DFT results

Ag$_{4}$SeF$_{2}$ [I4/mmm]
functional: DFT-PBEsol
volume: 20.1 Å³ per atom

LuSr$_{2}$AsO$_{6}$ [C2/m]
functional: DFT-r2SCAN
volume: 12.7 Å³ per atom

Co$_{3}$VB$_{2}$ [P6/mmm]
functional: PET-OMat-S (machine-learned potential)
volume: 9.6 Å³ per atom

eta-Sn$_{4}$Au [Ccce]
functional: PET-MAD-S 1.6 (machine-learned potential)
volume: 25.6 Å³ per atom
measured: Sn4Au (Aea2): volume = 24.84 Å³/atom (diffraction)

UNaS$_{4}$ [R$\bar{3}$m]
functional: MS-PBEl
volume: 23.9 Å³ per atom

Ag2GeS3 [Cmc21], -1.2% uniaxial strain along [010]
functional: PET-MAD-S 1.6 (machine-learned potential)
volume: 22.3 Å³ per atom
measured: unstrained Ag2GeS3 (Cmc21): volume = 22.06 Å³/atom (diffraction)

Ga$_{6}$N$_{2}$P$_{3}$As [Cm]
functional: DFT-PBEsol
volume: 17.2 Å³ per atom

Y$_{4}$Si$_{2}$SeS [R3m]
functional: DFT-PBEsol
volume: 23.5 Å³ per atom

TiCaGeO$_{5}$ [C2/c]
functional: MACE-MPA-0 (machine-learned potential)
volume: 12.5 Å³ per atom

AlMo$_{2}$Nb$_{3}$ [P4/mmm]
functional: DFT-r2SCAN
volume: 16.8 Å³ per atom

In$_{2}$Au$_{3}$Co [Cm]
functional: DFT-PBEsol
volume: 18.5 Å³ per atom

ZnCdMg$_{2}$S$_{4}$ [Cm], R3m order
functional: DFT-PBEsol
remark: doubtful: it relaxed to a cell whose proportions differ from the given one's by over 8%
volume: 22.2 Å³ per atom

NiCuAg$_{4}$W$_{2}$ [P4/nmm]
functional: DFT-r2SCAN
volume: 15.2 Å³ per atom

ordered Cd$_{0.375}$Zn$_{0.625}$Te [R3m]
functional: DFT-r2SCAN
volume: 31.0 Å³ per atom

Li$_{8}$Mg [I4/mmm]
functional: DFT-PBEsol
volume: 20.0 Å³ per atom

InCaNO [Pca2$_{1}$]
functional: DFT-r2SCAN
volume: 16.8 Å³ per atom